Simulation summary

compound & space group & system & theory & remark & result & observed \\
\hline
NbWS2Se2 & P3m1 & +3% biaxial strain in the (0001) plane & optB88-vdW & - & density of states N(E) averaged over approximately E$_{F}$ ± 0.2 eV 0.521 states/eV per atom & - \\
NiAs-type TiAs & P63/mmc & +0.8% biaxial strain in the (0001) plane & PET-MAD-S 1.6 (machine-learned potential) & - & lowest optical phonon frequency at Γ (imaginary shown as negative) 186.6 cm⁻¹ & - \\
Sr3ZrTiRuO9 & P3m1 & -1.6% uniaxial strain along [0001] & GGA-PBEsol & - & magnetic moment 0.1 μ_B/atom & - \\
Cd1 O6 Sn2 Zn1 & R3, rhombohedral & +1% equibiaxial strain in (0001) & SevenNet-0 (machine-learned potential) & - & volume per atom 13 Å³ per atom & - \\
ordered Ga$_{0.5}$Al$_{0.5}$N & R3m, rhombohedral & under uniaxial strain of -0.75% in the [11$\bar{2}$0] direction & GGA-PBEsol & - & volume per atom 11 Å³ per atom & - \\
As1 Ga1 In2 Sb2 & P3m1, trigonal & at p = 6 GPa & HSE & - & theoretical bandgap energy 0.3 eV & - \\
Hg1 S2 Sn1 & R3m, rhombohedral & - & rev-vdW-DF2 & - & mass density 5.690 g/cc; avg. NN distance r$_{NN}$ 2.574 Å; lattice parameter a 4.081 Å; c 23.27 Å; mean bond length between the Hg site and its 3 nearest neighbours 2.488 Å & - \\
As1 Ba8 P1 Pb2 & Amm2, orthorhombic & - & AM05 & - & density of states N(E) averaged over approximately E$_{F}$ ± 0.4 eV 0.587 states/eV per atom & - \\
Al3 As3 Ca2 & P4mm, tetragonal & - & GGA-PBE & - & density of states N(E) averaged over approximately E$_{F}$ ± 0.2 eV 0.245 states/eV per atom & - \\
O2 Sn1 Zn1 & P3m1, trigonal & - & SevenNet-l3i5 (machine-learned potential) & - & ΔE$_{f}$ -1.2 eV per atom & - \\
Hf1 Pt1 S4 & P2/m, monoclinic & -1% equibiaxial strain in (100) & PBE+D3(BJ) & - & lattice parameter a 5.671 Å; cell parameter along the b axis 3.560 Å; c 5.824 Å; mass density 7.092 g/cc; avg. NN distance r$_{NN}$ 2.442 Å; min. S–1NN distance 2.414 Å & - \\
Ir2 Pt1 Ru1 Si8 & Pmm2, orthorhombic & - & PET-OMat-S (machine-learned potential) & - & incompressibility 175 GPa & - \\
cubic perovskite SrNbO$_{3}$ & Pm$\bar{3}$m, cubic & - & GGA-PBE & - & density of states N(E) averaged over approximately E$_{F}$ ± 0.2 eV 0.249 states/eV per atom; shear modulus (VRH average) 80.60 GPa; VRH Young's modulus 209.5 GPa; elastic tensor component C$_{11}$ 338.3 GPa; elastic tensor component C$_{12}$ 92.33 GPa; elastic tensor component C$_{44}$ 60.35 GPa & - \\
HfSc2Fe & P4/mmm & - & PET-OMat-S (machine-learned potential) & without LO-TO splitting & maximum zone-center phonon frequency (no LO-TO splitting) 274 cm⁻¹ & - \\
Cu1 Hg2 Zr1 & F$\bar{4}$3m, cubic & +3% equibiaxial strain in (001) & GGA-PBEsol & - & volume per atom 18 Å³ per atom & unstrained Cu1 Hg2 Zr1 (F-43m): volume 21.07 Å³/atom (diffraction) \\
In1 S3 Sc1 & - & free-standing 2D crystal & HSEsol & - & theoretical lowest direct bandgap 3.534 eV & - \\
PdNiGe2 & Pmc21 & - & LDA & doubtful: it includes the strain energy of another functional's geometry & ΔE$_{f}$ -0.4 eV per atom & - \\
O10 Ta3 V1 & Pm, monoclinic & -0.75% equibiaxial strain in (100) & GGA-PBEsol & - & lowest optical phonon frequency at Γ (imaginary shown as negative) -103.3 cm⁻¹ & - \\
C1 Cr1 Hf1 N1 & Cm, monoclinic & - & WC & - & maximum local spin moment 1.948 μB & - \\
NaYAsBr & R3m & +2% biaxial strain in the (0001) plane, other dimensions held & LDA & - & strain energy per atom 6.113 meV atom⁻¹; ⟨σ$_{∥}$⟩ (tension positive) 1.860 GPa & - \\
As1 In4 N3 & P$\bar{4}$3m, cubic & under uniaxial strain of +1.5% in the [001] direction & CHGNet 0.3.0 (machine-learned potential) & - & volume per atom 19 Å³ per atom & - \\
Ba1 O6 Pb1 Sn2 & P4/mmm, tetragonal & at p = 15 GPa & GGA-PBEsol & doubtful & hole effective mass (harmonic mean over directions) 1.311 m₀ & - \\
Fe1 Si3 & Fm$\bar{3}$m, cubic & - & r²SCAN & - & theoretical bandgap energy 0.0 eV & - \\
Mo4SeTe7 & P3m1 & - & rev-vdW-DF2 & - & hole effective mass (harmonic mean over directions) 1.604 m₀ & - \\